When a neutral vacancy on the O sublattice (next to 4 Mg) in monoclinic Mg$_3$Sn$_2$ZnO$_6$ [Pm] (simulation box of 24 atoms) is calculated with PBE0-1/3, the calculated widest DOS gap near the Fermi level E$_F$ is 2.574 eV and the calculated E$_{LUMO}$ − E$_{HOMO}$ is 2.574 eV. When neutral interstitial Te in monoclinic ordered Cd$_{0.2}$Zn$_{0.8}$Te [Cm] (simulation box of 30 atoms) is calculated with DFT (LDA), the calculated widest DOS gap near the Fermi level E$_F$ is 0.723 eV and the calculated E$_{LUMO}$ − E$_{HOMO}$ is 0.723 eV. When a neutral vacancy on the S sublattice (site 5 of 6) in monoclinic ordered ZnS$_{0.75}$Se$_{0.25}$ [Cm] (simulation box of 32 atoms) is calculated with DD-r2SCANH, the calculated widest DOS gap near the Fermi level E$_F$ is 2.654 eV and the calculated E$_{LUMO}$ − E$_{HOMO}$ is 2.654 eV. We ran DFT (PBEsol) on a Fe atom occupying a vanadium lattice site in cubic Cs$_2$VF$_6$ [Fm$\bar{3}$m] (site fraction 1/4) and found that its calculated widest DOS gap near the Fermi level E$_F$ is 1.827 eV and its calculated E$_{LUMO}$ − E$_{HOMO}$ is 0.000 eV. We ran DD-PBE0 on neutral interstitial Br in trigonal NaSrLaBr$_6$ [P3] (simulation box of 27 atoms) and found that its calculated widest DOS gap near the Fermi level E$_F$ is 2.700 eV, its calculated E$_{LUMO}$ − E$_{HOMO}$ is 2.667 eV, its total spin moment per cell is 1 Bohr magnetons and its maximum local spin moment is 0.478 Bohr magnetons. We ran hybrid DFT (HSE06) on tetragonal BeCu$_2$SiSe$_4$ [I$\bar{4}$2m] and found that its calculated widest DOS gap near the Fermi level E$_F$ is 1.795 eV and its calculated E$_{LUMO}$ − E$_{HOMO}$ is 1.795 eV. When a Cl atom occupying an I lattice site in rhombohedral IrTe$_6$I$_3$ [R$\bar{3}$c] (site fraction 1/12) is calculated with TPSSh, the calculated widest DOS gap near the Fermi level E$_F$ is 1.486 eV and the calculated E$_{LUMO}$ − E$_{HOMO}$ is 1.486 eV. We ran DSH on a Cu atom occupying a Ca lattice site (site 3 of 3) in CaSiO$_3$-walstromite (site fraction 1/6) (remark: doubtful) and found that its calculated widest DOS gap near the Fermi level E$_F$ is 8.451 eV. Measurements on undoped In2Ge2O7 (C2/m) find a band gap of 4.43 eV. We ran hybrid DFT (HSE06) on an Y atom occupying an In lattice site in cubic In$_2$Ge$_2$O$_7$ [Fd$\bar{3}$m] (site fraction 1/8) and found that its calculated widest DOS gap near the Fermi level E$_F$ is 3.272 eV and its calculated E$_{LUMO}$ − E$_{HOMO}$ is 3.272 eV. We ran MS-B86bl on a neutral vacancy on the Sn sublattice in a sheet of SnPtO$_4$ (simulation box of 36 atoms) (remark: doubtful) and found that its calculated widest DOS gap near the Fermi level E$_F$ is 1.136 eV. When a Sn atom occupying a Ta lattice site in M-type GdTaO$_4$ (site fraction 1/4) is calculated with TASK, the calculated widest DOS gap near the Fermi level E$_F$ is 4.987 eV and the calculated E$_{LUMO}$ − E$_{HOMO}$ is 0.000 eV. We ran DD-r2SCANH on Ba2GaNbO6 [P4/mmm] and found that its calculated widest DOS gap near the Fermi level E$_F$ is 2.525 eV and its calculated E$_{LUMO}$ − E$_{HOMO}$ is 2.525 eV. We ran HSE12 on trigonal Mg$_4$Zn$_{11}$FeSe$_8$Te$_8$ [P3m1] (remark: doubtful) and found that its calculated widest DOS gap near the Fermi level E$_F$ is 1.906 eV. We ran hybrid DFT (HSE06) on a neutral Cl vacancy in CsAgSnCl6 [P312] (27-atom cell) and found that its calculated widest DOS gap near the Fermi level E$_F$ is 1.518 eV, its calculated E$_{LUMO}$ − E$_{HOMO}$ is 1.163 eV, its total spin moment per cell is 1 Bohr magnetons and its maximum local spin moment is 0.254 Bohr magnetons. We ran hybrid DFT (HSE06) on tetragonal ordered Ge$_{0.4}$Si$_{0.6}$ [I$\bar{4}$m2] and found that its calculated widest DOS gap near the Fermi level E$_F$ is 0.981 eV and its calculated E$_{LUMO}$ − E$_{HOMO}$ is 0.981 eV. In the lab, undoped ZnMoO4 (wolframite, P2/c) shows a band gap of 3.22 eV. We ran hybrid DFT (HSE06) on Na substituting for Mo in ZnMoO4 [P2/c] (1 in 4) (remark: doubtful: the cell may not be fully relaxed) and found that its calculated widest DOS gap near the Fermi level E$_F$ is 1.190 eV. When undoped Cu2CdSiS4 (Pmn21) is measured, the optical gap is 2.52 eV (at an unstated temperature, by diffuse reflectance spectroscopy). We ran hybrid DFT (HSE06) on a Na atom occupying a Cd lattice site in wurtzite-stannite Cu$_2$CdSiS$_4$ (site fraction 1/4) and found that its calculated widest DOS gap near the Fermi level E$_F$ is 2.503 eV and its calculated E$_{LUMO}$ − E$_{HOMO}$ is 0.000 eV. As measured, ZnO (F-43m) has a band gap of 3.27 eV (zinc blende). We ran WC on zincblende ZnO and found that its calculated widest DOS gap near the Fermi level E$_F$ is 0.602 eV and its calculated E$_{LUMO}$ − E$_{HOMO}$ is 0.602 eV. When RbSb (P212121) is measured, the band gap is 0.88 eV. When RbSb [P21/c] is calculated with DFT (r2SCAN), the calculated widest DOS gap near the Fermi level E$_F$ is 0.893 eV and the calculated E$_{LUMO}$ − E$_{HOMO}$ is 0.893 eV. We ran hybrid DFT (HSE06) on triclinic Cd$_7$HgS$_4$Se$_4$ [P1] and found that its calculated widest DOS gap near the Fermi level E$_F$ is 1.548 eV and its calculated E$_{LUMO}$ − E$_{HOMO}$ is 1.548 eV. We ran r2SCAN+D3(BJ) on triclinic MgAuF$_5$ [P$\bar{1}$] and found that its calculated widest DOS gap near the Fermi level E$_F$ is 2.840 eV and its calculated E$_{LUMO}$ − E$_{HOMO}$ is 2.794 eV. When a Sn atom occupying a Ge lattice site in orthorhombic GeF$_2$ [P2$_1$2$_1$2$_1$] (25% Sn doping) is calculated with DSH, the calculated widest DOS gap near the Fermi level E$_F$ is 6.185 eV and the calculated E$_{LUMO}$ − E$_{HOMO}$ is 6.185 eV. When undoped InP (cubic (-43m), F-43m) is measured, the band gap is 1.35 eV. When a Be atom occupying an In lattice site in zincblende InP [F$\bar{4}$3m] (site fraction 1/16) is calculated with DFT (PBEsol), the calculated widest DOS gap near the Fermi level E$_F$ is 0.784 eV and the calculated E$_{LUMO}$ − E$_{HOMO}$ is 0.000 eV. We ran HISS on orthorhombic LaYSc$_2$O$_6$ [Pmn2$_1$] and found that its calculated widest DOS gap near the Fermi level E$_F$ is 7.061 eV and its calculated E$_{LUMO}$ − E$_{HOMO}$ is 7.061 eV. When a Te atom occupying a S lattice site (next to 1 S) in monoclinic BaPd$_2$S$_4$ [P2$_1$/m] (site fraction 1/32) is calculated with GW (G₀W₀@r2SCAN) (remark: doubtful: the step to a band edge, which was taken from another method's bands, may not hold here), the calculated widest DOS gap near the Fermi level E$_F$ is 1.760 eV and the calculated E$_{LUMO}$ − E$_{HOMO}$ is 1.760 eV. Experimentally, undoped CuWO4 (triclinic, wolframite-related, P-1) has a band gap of 2.3 eV (300 K, optical absorption). We ran HSEsol on a Nb atom occupying a W lattice site in monoclinic CuWO$_4$ [P2$_1$/c] (site fraction 1/4) (remark: not the ground state) and found that its calculated widest DOS gap near the Fermi level E$_F$ is 0.656 eV, its calculated E$_{LUMO}$ − E$_{HOMO}$ is 0.656 eV, its total spin moment per cell is 5 Bohr magnetons and its maximum local spin moment is 1.067 Bohr magnetons. We ran DFT (r2SCAN) on a Ca atom occupying a Gd lattice site in zircon-type GdVO$_4$ (site fraction 1/6) and found that its calculated widest DOS gap near the Fermi level E$_F$ is 3.283 eV and its calculated E$_{LUMO}$ − E$_{HOMO}$ is 0.000 eV. We ran DD-RSH-CAM on a neutral vacancy on the Hg sublattice (site 1 of 3) in monoclinic ordered Hg$_{0.375}$Zn$_{0.625}$S [Pm] (simulation box of 32 atoms) (remark: doubtful: the moment doesn't fit the electron count, so bands are partly filled on this k-mesh) and found that its calculated widest DOS gap near the Fermi level E$_F$ is 1.471 eV, its calculated E$_{LUMO}$ − E$_{HOMO}$ is 0.000 eV, its total spin moment per cell is 1.5 Bohr magnetons and its maximum local spin moment is 0.367 Bohr magnetons. When a Ge atom occupying a Ga lattice site (site 3 of 6) in monoclinic Ga$_6$AlN$_2$P$_5$ [Cm] (site fraction 1/12) is calculated with hybrid DFT (HSE06), the calculated widest DOS gap near the Fermi level E$_F$ is 1.488 eV and the calculated E$_{LUMO}$ − E$_{HOMO}$ is 0.000 eV. We ran hybrid DFT (HSE06) on a neutral vacancy on the F sublattice (2-fold site) in monoclinic TlAlF$_4$ [C2/c] (simulation box of 24 atoms) and found that its calculated widest DOS gap near the Fermi level E$_F$ is 3.479 eV, its calculated E$_{LUMO}$ − E$_{HOMO}$ is 0.873 eV, its total spin moment per cell is 1 Bohr magnetons and its maximum local spin moment is 0.033 Bohr magnetons. We ran r2SCAN+rVV10 on a neutral vacancy on the Se sublattice (site 1 of 5) in a sheet of TiSn$_4$Se$_{10}$ (simulation box of 30 atoms) and found that its calculated widest DOS gap near the Fermi level E$_F$ is 0.517 eV and its calculated E$_{LUMO}$ − E$_{HOMO}$ is 0.517 eV. When orthorhombic YScInN$_3$ [Pmmn] is calculated with hybrid DFT (HSE06), the calculated widest DOS gap near the Fermi level E$_F$ is 2.279 eV and the calculated E$_{LUMO}$ − E$_{HOMO}$ is 2.279 eV.